{"formula": "ordered Mg0.5Zn0.5O", "sg": "No. 166", "case": "-0.8% uniaxial strain parallel to [0001]", "xc": "rigid-ion Morse (force field)", "average volume per atom [Å3/atom]": 9}
{"formula": "GeSb4Se7", "sg": "No. 164", "xc": "r2SCAN+rVV10", "average volume per atom [Å3/atom]": 26}
{"formula": "VPd2Zn", "sg": "No. 65", "xc": "DFT-PBEsol", "average volume per atom [Å3/atom]": 14}
{"formula": "BaMg2PtAu", "sg": "No. 107", "xc": "rMS-RPBEl", "average volume per atom [Å3/atom]": 24}
{"formula": "CdSiF6", "sg": "No. 148", "xc": "r2SCAN+D3(BJ)-ATM", "average volume per atom [Å3/atom]": 12}
{"formula": "Ti2Sn", "sg": "No. 139", "expt.": "Ti2Sn (P63/mmc): volume = 17.81 Å³/atom (diffraction)", "xc": "DFT (r2SCAN)", "average volume per atom [Å3/atom]": 18}
{"formula": "CaH4O2BrCl", "sg": "Cm", "xc": "hybrid DFT (HSE06)", "average volume per atom [Å3/atom]": 18}
{"formula": "2H-tungsten diselenide", "sg": "No. 194", "expt.": "volume = 20.15 Å³/atom (diffraction)", "xc": "r2SCAN+rVV10", "average volume per atom [Å3/atom]": 21}
{"formula": "LaAlWO6", "sg": "No. 149", "xc": "mBEEF", "average volume per atom [Å3/atom]": 13}
{"formula": "La3YC8", "sg": "No. 71", "xc": "DFT-PBEsol", "average volume per atom [Å3/atom]": 16}
{"formula": "Pd4PtAg4", "sg": "No. 139", "case": "-2% uniaxial strain parallel to [001]", "xc": "PET-OMat-S (machine-learned potential)", "average volume per atom [Å3/atom]": 16}
{"formula": "oxygen", "sg": "No. 63", "xc": "r2SCAN+D3(BJ)", "remark": "doubtful", "average volume per atom [Å3/atom]": 12}